## rosiaite (lead metaantimonate)
r2SCAN+rVV10 results
V/N: 14.5 Å^3/atom
measured: volume 14.54 Å³/atom (diffraction)

## CsKMg₂Cl₆ in No. 187
DFT-HSE06 results
computed smallest direct gap: 6.53 eV

## BaPb(BO₃)₂ in No. 148
r2SCAN+rVV10 results
magnetic moment: 0.00 μB per atom

## Si(111) with mixed H/I/SiH₃ termination (1/3 ML each) under −2% strain
DFT-PBEsol results
energy of grafting: -0.293 eV per site

## Cl|Si2Ge1Si1|NC at +1% strain with 24.5×10¹² holes per cm²
Quantum ESPRESSO (PBE, charged gate) results
electric-field-induced band gap shift: -95 meV

## Th₅Ni₄B₅C₅ in No. 85, without spin polarization
DFT-r2SCAN results
V/N: 13.8 Å^3/atom

## BaCuP in No. 194
DFT-r2SCAN results
magnetic moment: 0.00 μB per atom

## C dopant in Al₁₂Ga₂₄N₃₆
HSE06 level and multiphonon plus radiative capture, with detailed balance results
temperature of the DLTS peak maximum: 563 K